When CrSc2Rb3O6 (R-3m, rhombohedral) is calculated with r²SCAN (remark: the magnetic order is undecided), the largest atomic moment is 2.55 μB, the magnetisation is 0.21 T and the lead of parallel spins over the best other order is 0.0 meV per magnetic atom.
We ran r2SCAN+rVV10 on TlSnF3 (Cm) and found that its shear modulus is 8 GPa and its Young's modulus is 22 GPa.
We ran r²SCAN on BeEu3ON2 (P4/mmm, tetragonal) and found that its density is 7.63 g/cm³, its cohesive energy is 4.91 eV/atom and its states at Fermi level is 0.37 per eV per atom.
When MoTa2Ti3B4 (Amm2, orthorhombic) is calculated with r²SCAN, the volume is 11.8 Å³ per atom.
We ran GGA-PBE on CrFeO3 (R-3, rhombohedral) and found that its theoretical band gap is 0.09 eV. When CrFeO3 (alloy, R-3c) is measured, the band gap is 1.67 eV (diffuse reflectance at room temperature).
When CsOsP2O8 (P-3, trigonal) is calculated with r²SCAN, the largest atomic moment is 1.33 μB, the magnetisation is 0.00 T and the lead of parallel spins over the best other order is -30 meV per magnetic atom.
When Cs8Co2S5Br3 (Cm) is calculated with r²SCAN, the density is 3.73 g/cm³, the energy above competing phases is 62 meV/atom and the cohesive energy is 3.19 eV/atom.
When PbGe(AsO4)2 (C2/m) is calculated with r²SCAN, the density is 5.80 g/cm³, the energy above competing phases is 24 meV/atom and the cohesive energy is 4.41 eV/atom.
We ran GGA-PBEsol on FeCrCsP2 (I-4m2, tetragonal) (remark: the magnetic order is undecided) and found that its net moment is 0.00 μB per atom.
When ordered CuIn0.5Ga0.5S2 (I-4, tetragonal) is calculated with HSE, the theoretical least direct gap is 1.67 eV.
We ran r²SCAN on Re3W2B2 (C2/c, monoclinic) and found that its theoretical band gap is 0.00 eV.
When TiO2 (Pbcn, orthorhombic) (start: r²SCAN) is calculated with GW (G0W0 from r2SCAN), the theoretical band gap is 3.84 eV. When TiO2 (anatase, I41/amd) is measured, the band gap is 3.2 eV (bulk value).
We ran r²SCAN on W5TaB2H (Cm, monoclinic) (no spin) and found that its density is 17.08 g/cm³, its cohesive energy is 7.14 eV/atom and its states at Fermi level is 0.36 per eV per atom.
We ran GGA-PBE on Ru4Nb2HoGe2 (P4/mmm, tetragonal) (remark: 4f moments left out) and found that its net moment is 0.00 μB per atom.
We ran r2SCAN+U on CsMnVO4 (R-3m) and found that its energy of formation is -2.33 eV per atom.
We ran r²SCAN on Cr2SrTl2O8 (R-3m, rhombohedral) and found that its volume is 15.8 Å³ per atom.
When CaBaSb (P-62m, hexagonal) is calculated with HSE, the theoretical band gap is 0.00 eV.
When H2SeO2Cl2 (P1, triclinic) is calculated with r2SCAN+D4, the net moment is 0.00 μB per atom.
We ran HSEsol on monoclinic Cu2GeS3 (Cc, monoclinic) and found that its net moment is 0.00 μB per atom.
We ran r²SCAN on ZnCuPt2 (Fm-3m, cubic) and found that its volume is 13.7 Å³ per atom.
We ran r²SCAN on NiCdK2F6 (Fm-3m, cubic) and found that its energy of formation is -2.66 eV per atom.
When NaBaZn3As3 (P4/nmm) is calculated with r²SCAN, the volume is 22.0 Å³ per atom.
We ran r2SCAN+rVV10 on AlLuSe3 (P21/m, monoclinic) and found that its density is 5.36 g/cm³, its energy above competing phases is 44 meV/atom and its cohesive energy is 4.79 eV/atom.
We ran r²SCAN on Os2Mg2Li4O9 (C2/m, monoclinic) and found that its energy of formation is -1.93 eV per atom.
When CoLaGeH (P4/nmm, tetragonal) is calculated with r²SCAN, the density is 6.95 g/cm³ and the cohesive energy is 4.35 eV/atom.
When Pd2AcKO4 (P4/mmm, tetragonal) is calculated with HSE, the theoretical band gap is 0.66 eV.
When In3MnZr5 (P63/mcm, hexagonal) is calculated with r²SCAN, the largest atomic moment is 4.35 μB, the magnetisation is 0.00 T, the size of the spin polarisation at Fermi level is 0.0 % and the lead of parallel spins over the best other order is -106 meV per magnetic atom.
We ran r2SCAN+U on Mn3Na5F12 (P-1, triclinic) and found that its volume is 12.5 Å³ per atom.
We ran r²SCAN on OsCoS4 (P21/c, monoclinic) and found that its net moment is 0.17 μB per atom.
We ran r²SCAN on Co3Mn3Sb2 (R-3m, rhombohedral) and found that its largest atomic moment is 3.97 μB, its magnetisation is 1.34 T, its size of the spin polarisation at Fermi level is 5 % and its lead of parallel spins over the best other order is 9 meV per magnetic atom.
When CoCl2 (Cmce, orthorhombic) is calculated with r2SCAN+rVV10, the net moment is 0.00 μB per atom.
When CuSrN (Cmcm, orthorhombic) is calculated with r²SCAN, the shear modulus is 27 GPa and the Young's modulus is 70 GPa.